formula & symmetry & case & theory & remark & result & experiment \\
\hline
common salt & - & - & PBE & - & density 2.103 g cm⁻³; average nearest-neighbor distance 2.847 Å; a-axis lattice constant 5.693 Å; Cl-site bond length averaged over the 6 nearest neighbours 2.847 Å & density 2.164 g/cm³ (rocksalt, single crystal), a = 5.639 Å (295 K, diffraction) \\
Nb$_{2}$Se$_{3}$ & No. 11 & +2.4% uniaxial strain along [100], other dimensions held & GFN1-xTB (tight binding) & - & calculated VBM–CBM gap 0.00 eV & unstrained Nb2Se3 (P21/m): band gap 0 eV (a metal, no gap) \\
antiperovskite tetracobalt nitride & - & on the lattice of Mn4N & PBEsol & - & average nearest-neighbor distance 1.995 Å; average Co-site bond length (first coordination sphere) 2.351 Å & - \\
MoSeTe & - & free-standing 2D crystal, -0.75% biaxial strain in its plane & AM05 & doubtful & electron affinity 4.72 eV & - \\
vanadium(IV) oxide(B) & - & +2.25% shear strain between [010] and [100] & LDA & - & density of states within about 0.4 eV of the Fermi energy 0.461 states/eV per atom; spin polarisation near the Fermi level 76.98 %; largest local magnetic moment (spin contribution) 1.124 Bohr magnetons & - \\
Ni$_{3}$Pd & No. 225 & - & r2SCAN & - & mean atomic volume 11.9 A^3/atom & - \\
TaNb3N4 & Pmm2 & - & AM05 & - & density of states within about 0.2 eV of the Fermi energy 0.194 states/eV per atom & - \\
C54 titanium digermanide & No. 70 & - & PBEsol & - & E$_{f}$ -0.53 eV/atom & - \\
SrPbZrTiO$_{6}$ & No. 99 & - & GW (G₀W₀@PBE) & - & calculated VBM–CBM gap 3.45 eV & - \\
WMoSe$_{2}$Te$_{2}$ & No. 187 & - & LAK & - & calculated smallest direct gap 0.711 eV & - \\
HfZrS$_{4}$ & No. 166 & - & MACE-MPA-0 (machine-learned potential) & - & E$_{f}$ -1.34 eV/atom & - \\
Rb$_{2}$BaZnF$_{6}$ & No. 123 & - & PBEsol & - & mean atomic volume 20.4 A^3/atom & - \\
Pd$_{2}$PBr & No. 187 & - & rev-vdW-DF2 & doubtful & mean atomic volume 21.3 A^3/atom & - \\
lanthanum sesquioxide & No. 115 & - & PBEsol & - & calculated smallest direct gap 2.206 eV & La2O3 (C-form, Ia-3): optical gap 5.6 eV (film, onset of strong absorption, UV absorption edge) \\
HfZr$_{3}$Si$_{2}$Ge$_{2}$ & No. 6 & on the lattice of HfTi3Si2Ge2 & PBE & - & density of states within about 0.2 eV of the Fermi energy 0.206 states/eV per atom & - \\
Sr2H2ClBr & P4mm & +4.5% shear strain between [110] and [001] & GW (G₀W₀@PBE) & - & calculated smallest direct gap 5.896 eV & - \\
potassium metatantalate & No. 221 & - & PBEsol & - & mean atomic volume 12.7 A^3/atom & volume 12.69 Å³/atom (298 K, diffraction) \\
Nb$_{2}$TiMoS$_{8}$ & No. 8 & - & MACE-MPA-0 (machine-learned potential) & - & mean atomic volume 22.3 A^3/atom & - \\
Sn$_{3}$S$_{4}$Se$_{2}$ & No. 164 & - & PBE+D3(BJ) & - & E$_{f}$ -0.48 eV/atom & - \\
Ba3N & P63/mcm & -0.5% uniaxial strain along [0001] & PET-OMat-S (machine-learned potential) & - & mean atomic volume 45.5 A^3/atom & - \\
MgCdCl4 & - & atomically thin sheet & PBE & - & electron affinity 3.79 eV & - \\
Li4Au3Cu3Ge2 & Cm & +3.6% biaxial strain in the (010) plane & PBE & - & mean atomic volume 17.6 A^3/atom & - \\
copper & - & - & GFN1-xTB (tight binding) & - & mean atomic volume 14.0 A^3/atom & volume 11.81 Å³/atom (diffraction) \\
FePS3 & C2/m & - & r²SCAN+rVV10 & not the ground state & largest local magnetic moment (spin contribution) 3.423 Bohr magnetons & ordered moment 4.52 μB (monoclinic layered, single crystal, for Fe, 2 K, single-crystal neutron diffraction) \\
titanium & No. 191 & - & rev-vdW-DF2 & - & mean atomic volume 16.8 A^3/atom & Ti (P63/mmc): volume 17.64 Å³/atom (diffraction) \\
TiWAl & No. 187 & - & PET-OMat-S (machine-learned potential) & - & mean atomic volume 16.1 A^3/atom & - \\
BiSbSe$_{3}$ & - & free-standing 2D crystal, +1.2% biaxial strain in its plane & PBEsol & - & ionization potential 5.85 eV & - \\
MoSn$_{2}$Se$_{6}$ & No. 12 & - & r²SCAN+rVV10 & - & density of states within about 0.2 eV of the Fermi energy 0.282 states/eV per atom; spin polarisation near the Fermi level 31.30 %; largest local magnetic moment (spin contribution) 1.384 Bohr magnetons & - \\
W3Ag & Cmmm & at 4.5 GPa & r2SCAN & - & calculated VBM–CBM gap 0.00 eV & - \\
3R-molybdenum(IV) selenide & - & - & GFN1-xTB (tight binding) & doubtful: it relaxed to a cell whose proportions differ from the given one's by over 8% & mean atomic volume 20.2 A^3/atom & - \\
cubic disilver oxide & No. 224 & +3.6% shear strain between [001] and [110] & PBE & without LO-TO splitting & ω$_{max}$(Γ) 518 cm-1 & unstrained Ag2O (Pn-3m): highest zone-centre phonon 540 cm⁻¹ (powder, 300 K, far-infrared absorption) \\
MgLaYO4 & I4mm & - & SCAN & - & mean atomic volume 12.7 A^3/atom & - \\